{"formula": "trigonal Sn3S3Se2Te", "sg": "P3m1", "xc": "RPA@r2SCAN", "remark": "doubtful: it includes the strain energy of another functional's geometry", "energy of formation [eV/atom]": -0.39}
{"formula": "cubic BaSrSi (barium strontium silicide)", "sg": "F-43m", "xc": "PET-MAD-S 1.6+D3(BJ) (machine-learned potential)", "volume [Å³/atom]": 38.9}
{"formula": "cubic Mg-La-Cu-Zn compound MgLaCuZn", "sg": "F-43m", "xc": "GGA-PBEsol", "volume [Å³/atom]": 20.4}
{"formula": "orthorhombic Ta-Zr compound Ta5Zr", "sg": "Cmmm", "case": "lattice parameters set to Ta5Nb values", "xc": "GGA-PBEsol", "remark": "without LO-TO splitting", "top optical phonon [cm-1]": 191}
{"formula": "corundum-type V2O3", "sg": "R-3c", "case": "-3.6% biaxial strain in the (10-10) plane, other dimensions held", "xc": "HSEsol", "net moment [μB/atom]": 0.80}
{"formula": "orthorhombic Ca2PdO4 (calcium palladium oxide)", "sg": "Cmmm", "xc": "LDA", "mean electron mass [m_e]": 1.23}
{"formula": "rhombohedral TiSiC2", "sg": "R3m", "xc": "SOGGA", "energy of formation [eV/atom]": -0.05}
{"formula": "Hf2ZrCN2", "sg": "P3m1", "case": "+3% uniaxial strain along [11-20], other dimensions held", "xc": "r²SCAN", "lowest optical phonon at the zone centre (negative if imaginary) [cm⁻¹]": 85.77}
{"formula": "orthorhombic CdSiP2 (cadmium silicon phosphide)", "sg": "Pna2_1", "xc": "GLLB-SC", "theoretical band gap [eV]": 2.71, "expt.": "CdSiP2 (I-42d): band gap 2.2 eV"}
{"formula": "Li4Cl3Br", "sg": "Pm-3m", "xc": "HSE", "theoretical smallest direct gap [eV]": 7.297}
{"formula": "Al4BAs5", "sg": "R3m", "xc": "PET-OMat-S (machine-learned potential)", "volume [Å³/atom]": 21.7}
{"formula": "tetragonal ZnAu2GeTe4", "sg": "I-4", "xc": "r2SCAN+rVV10", "remark": "doubtful: it includes the strain energy of another functional's geometry", "energy of formation [eV/atom]": -0.12}
{"formula": "TiAl2", "sg": "Cmmm", "xc": "HSE", "lowest optical phonon at the zone centre (negative if imaginary) [cm⁻¹]": 226.7}
{"formula": "zinc-blende GaN", "sg": "F-43m", "case": "-1% biaxial strain in the (110) plane", "xc": "r2SCAN+D3(BJ)", "volume [Å³/atom]": 11.2, "expt.": "unstrained GaN (P63mc): volume 11.52 Å³/atom (diffraction)"}
{"formula": "AlB2N2P", "sg": "I-4m2", "case": "at 20 GPa", "xc": "r²SCAN", "theoretical band gap [eV]": 1.15}
{"formula": "orthorhombic Ba2ScO3 (barium scandium oxide)", "sg": "Immm", "case": "uniaxial strain ∥ [001]: +1.5%", "xc": "r2SCAN+SOC", "density of states within about 0.2 eV of the Fermi level [states/eV per atom]": 0.121, "energy relative to the unstrained cell [meV/atom]": 1.606, "uniaxial stress, positive in tension [GPa]": 1.816}
{"formula": "monoclinic Fr2Ga2Bi2O (francium gallium bismuth oxide)", "sg": "C2/m", "xc": "GGA-PBEsol", "lowest optical phonon at the zone centre (negative if imaginary) [cm⁻¹]": 37.90}
{"formula": "rhombohedral Rb3LuBr6 (rubidium lutetium bromide)", "sg": "R-3", "xc": "GGA-PBEsol", "remark": "without LO-TO splitting", "top optical phonon [cm-1]": 165}
{"formula": "monoclinic Li3H3I2ClBr3", "sg": "Cm", "case": "(001) in-plane biaxial strain of +0.5%", "xc": "r²SCAN", "volume [Å³/atom]": 26.1}
{"formula": "Gd3KNa2S6", "sg": "C2/m", "xc": "GGA-PBEsol", "energy of formation [eV/atom]": -1.89}
{"formula": "stannite Cu2ZnGeS4", "sg": "I-42m", "case": "+2.4% uniaxial strain along [001], other dimensions held", "xc": "WC", "theoretical band gap [eV]": 0.35, "expt.": "unstrained Cu2ZnGeS4 (stannite, I-42m): band gap 2.25 eV (300 K, direct)"}
{"formula": "cubic Hf-Co compound HfCo3", "sg": "Pm-3m", "xc": "LDA", "remark": "doubtful", "energy of formation [eV/atom]": -0.31}
{"formula": "cubic Co-Cu-In compound CoCu4In", "sg": "F-43m", "xc": "GAM", "remark": "not the ground state; doubtful", "volume [Å³/atom]": 14.2}
{"formula": "TaNbSe", "sg": "P4/nmm", "xc": "PBEsol+DMFT", "largest lasting moment of a d shell in the paramagnet [μB]": 0.090, "largest instantaneous moment of a d shell [μB]": 1.720, "mass enhancement of the quasiparticles": 1.075}
{"formula": "MgGaPd2", "sg": "Fm-3m", "xc": "HSE", "density of states within about 0.2 eV of the Fermi level [states/eV per atom]": 0.323, "mean Fermi velocity [10⁵ m/s]": 10.66}
{"formula": "ZnGeSb", "sg": "P-3m1", "xc": "r2SCAN+SOC", "density of states within about 0.2 eV of the Fermi level [states/eV per atom]": 0.177}
{"formula": "CdHgS2", "sg": "I-42d", "case": "+1.5% biaxial strain in the (100) plane", "xc": "r²SCAN", "theoretical band gap [eV]": 0.56}
{"formula": "cubic GeF4 (germanium tetrafluoride)", "sg": "I-43m", "case": "P = 3 GPa", "xc": "PBEsol+D3(BJ)", "theoretical smallest direct gap [eV]": 4.837}
{"formula": "BaIn2PbO6", "sg": "R-3", "xc": "r2SCAN+rVV10", "mean electron mass [m_e]": 0.36}
{"formula": "tetragonal Sc-Au-Cu-Ag compound Sc4Au6CuAg", "sg": "I4mm", "xc": "optB88-vdW", "density of states within about 0.4 eV of the Fermi level [states/eV per atom]": 0.367}
{"formula": "tetragonal MgRhNi2C (magnesium rhodium nickel carbide)", "sg": "P4/mmm", "case": "lattice parameters set to MgCoNi2C values", "xc": "OFR2", "net moment [μB/atom]": 0.00}
{"formula": "NiNb2O6", "sg": "C2/m", "xc": "r²SCAN", "bulk modulus [GPa]": 122}